Computed values

NaSr2RuO6 in P21/c
functional: DFT (PBE)
enthalpy of formation: -1.83 eV per atom

H3SiAsO6 in P1
functional: r2SCAN+rVV10
net magnetic moment μ: 0.00 Bohr magnetons per atom

AgO in P42/mmc
functional: r2SCAN meta-GGA
calculated band gap Eg: 0.00 eV
expt.: AgO (P21/c): band gap 1.1 eV (upper end of a quoted experimental range)

TlTiCl3 in C2/m
functional: r2SCAN+U+rVV10
atomic volume: 25.5 Å^3/atom

Ni2ZnSi in P21
functional: r2SCAN meta-GGA
calculated band gap Eg: 0.00 eV

MnTh3Sb2N3 in P4/nmm
functional: r2SCAN meta-GGA
site magnetic moment (max.): 3.98 Bohr magnetons
volume magnetization μ0M: 0.00 T
abs((N_↑ − N_↓)/(N_↑ + N_↓)) at EF: 0.0 %
energy advantage of parallel spin alignment over the best alternative arrangement: -348 meV per magnetic atom

CdFeF4 in P2/c
functional: r2SCAN+U
calculated Eg^dir: 1.63 eV

Ti3SnB4 in Pmmm
functional: r2SCAN meta-GGA
atomic volume: 11.6 Å^3/atom